First-principles data

At the HSE06+D3 level, γ-gallium monoselenide (under uniaxial strain of +1.6% in the [1-100] direction) shows a unit cell dimension a of 3.802 Å, a lattice constant c of 24.45 Å, a ρ of 4.886 g/cc, a mean nearest-neighbor separation of 2.456 Å, a minimum first-shell distance around Ga of 2.450 Å and a distance from gallium to the furthest atom in its first coordination sphere of 2.473 Å. Experiment gives unstrained GaSe (hexagonal, c = 23.86 polytype, R3m) a = 3.74, c = 23.86 Å. Experiment gives unstrained GaSe (hexagonal, layered) a density of 5.03 g/cm³.
According to r2SCAN, NaGaIn2Cl6 (space group R-3) has a unit cell dimension a of 7.326 Å, a lattice constant c of 16.78 Å, a ρ of 3.418 g/cc and a mean nearest-neighbor separation of 2.585 Å.
At the r2SCAN level, orthorhombic Nb5Cr (space group Cmmm, #65) shows a unit cell dimension a of 4.707 Å, a cell parameter along the b axis of 13.35 Å, a lattice constant c of 3.240 Å, a ρ of 8.428 g/cc, a mean nearest-neighbor separation of 2.687 Å and a minimum first-shell distance around Cr of 2.636 Å.
According to r2SCAN, ZnTiF6 (space group Fm-3m) has a unit cell dimension a of 7.756 Å, a ρ of 3.235 g/cc, a mean nearest-neighbor separation of 1.886 Å, a minimum first-shell distance around F of 1.868 Å and a distance from fluorine to the furthest atom in its first coordination sphere of 2.009 Å.
According to r2SCAN, Hf5Te (space group C2/m) has a unit cell dimension a of 10.64 Å, a cell parameter along the b axis of 3.978 Å, a lattice constant c of 6.610 Å, a ρ of 12.74 g/cc, a mean nearest-neighbor separation of 3.036 Å and a conventional unit cell angle β of 108.2 degrees.
At the r2SCAN level, orthorhombic TiTaCo2Si2 (space group Amm2, #38) (under biaxial strain of -3.6% in the (010) plane) shows a unit cell dimension a of 3.689 Å, a cell parameter along the b axis of 3.407 Å, a lattice constant c of 12.21 Å, a ρ of 8.718 g/cc, a mean nearest-neighbor separation of 2.489 Å and a minimum first-shell distance around Co of 2.458 Å.
According to r2SCAN, orthorhombic Cd2Ag3 (space group Immm, #71) (under uniaxial strain of -4.5% in the [001] direction) has a unit cell dimension a of 2.955 Å, a cell parameter along the b axis of 4.300 Å, a lattice constant c of 14.31 Å, a ρ of 10.02 g/cc, a mean nearest-neighbor separation of 2.832 Å and a minimum first-shell distance around Cd of 2.827 Å.
According to rVV10, BiSb3S6 (space group Cm) (at 0.5 GPa) has a unit cell dimension a of 19.97 Å, a cell parameter along the b axis of 3.969 Å, a lattice constant c of 6.994 Å, a ρ of 4.899 g/cc, a mean nearest-neighbor separation of 2.676 Å and a minimum first-shell distance around Bi of 2.805 Å.
According to HSE06, tetragonal AgCd2AlTe4 (space group I-42m, #121) has a unit cell dimension a of 6.477 Å, a lattice constant c of 12.61 Å, a ρ of 5.465 g/cc, a mean nearest-neighbor separation of 2.707 Å, a minimum first-shell distance around Cd of 2.836 Å and a distance from cadmium to the furthest atom in its first coordination sphere of 2.836 Å.
According to HSE06, monoclinic GeSi7 (space group Cm, #8) (under biaxial strain of -1.6% in the (001) plane) has a unit cell dimension a of 12.61 Å, a cell parameter along the b axis of 3.805 Å, a lattice constant c of 6.748 Å, a ρ of 2.799 g/cc, a mean nearest-neighbor separation of 2.337 Å and a minimum first-shell distance around Si of 2.328 Å.
According to r2SCAN, trigonal MgCd3Hg2Te6 (space group P3m1, #156) (under uniaxial strain of +3.6% in the [1-100] direction) has a unit cell dimension a of 4.736 Å, a lattice constant c of 22.54 Å, a ρ of 5.951 g/cc, a mean nearest-neighbor separation of 2.838 Å, a minimum first-shell distance around Hg of 2.848 Å and a distance from mercury to the furthest atom in its first coordination sphere of 2.875 Å.
According to HSE06, WO3 (space group Pm-3m) (+2.4% biaxial strain in the (111) plane) has a unit cell dimension a of 3.809 Å, a ρ of 6.976 g/cc, a mean nearest-neighbor separation of 1.905 Å, a minimum first-shell distance around W of 1.905 Å, a distance from tungsten to the furthest atom in its first coordination sphere of 1.905 Å and an out-of-plane strain ε_⊥ for the (111) orientation of -2.754 %. Experiment gives unstrained WO3 (P21/c) a density of 7.16 g/cm³ (crystalline, approximate). Experiment gives unstrained WO3 (Pm-3m) a = 3.772 Å (powder).
At the HSE06 level, chalcopyrite CuBSe2 (space group I-42d) shows a unit cell dimension a of 5.324 Å, a lattice constant c of 9.580 Å, a ρ of 5.682 g/cc, a mean nearest-neighbor separation of 2.161 Å, a minimum first-shell distance around Se of 2.079 Å and a distance from selenium to the furthest atom in its first coordination sphere of 2.079 Å.
According to r2SCAN, zinc-blende CdS (space group F-43m) has a unit cell dimension a of 5.878 Å, a ρ of 4.725 g/cc, a mean nearest-neighbor separation of 2.545 Å, a minimum first-shell distance around Cd of 2.545 Å and a distance from cadmium to the furthest atom in its first coordination sphere of 2.545 Å. In experiments on it, a = 5.825 Å (cubic, 300 K) and the density is 4.82 g/cm³ (cubic).
At the r2SCAN level, Hf4GaSi (space group I422) shows a unit cell dimension a of 6.628 Å, a lattice constant c of 5.208 Å, a ρ of 11.78 g/cc, a mean nearest-neighbor separation of 2.751 Å and an average distance between Si and its 10 nearest neighbours of 2.781 Å.
According to r2SCAN, ilmenite-type calcium metastannate (under biaxial strain of +2% in the (0001) plane) has a unit cell dimension a of 5.612 Å, a lattice constant c of 15.04 Å, a ρ of 5.021 g/cc, a mean nearest-neighbor separation of 2.123 Å, a minimum first-shell distance around O of 2.075 Å and a distance from oxygen to the furthest atom in its first coordination sphere of 2.468 Å. In the lab, unstrained CaSnO3 (R-3) shows a = 5.487, c = 15.287 Å (diffraction). In the lab, unstrained CaSnO3 (perovskite type, Pnma) shows a density of 5.572 g/cm³ (X-ray cell volume).